Computed values

cadmium tin oxide Cd$_{2}$Sn$_{3}$O$_{8}$ (space group C2/m, No. 12), at 3 GPa by DFT-PBEsol (remark: without LO-TO splitting) → highest Γ-point phonon frequency 646 cm^-1
niobium arsenide NbAs$_{2}$ (space group C2/m, No. 12) by PET-OMat-S (machine-learned potential) (remark: without LO-TO splitting) → highest Γ-point phonon frequency 264 cm^-1; vs lab value: highest zone-centre phonon = 300 cm⁻¹ (monoclinic, single crystal, 10 K, polarized Raman scattering)